formula; space group; case; functional; theoretical electronic band gap [eV]; measured
SrS2; C2/c; on the lattice of SrSe2; GLLB-SC; 2.95; SrS2 (C2/c): band gap = 2.47 eV (nanostructure, diffuse reflectance)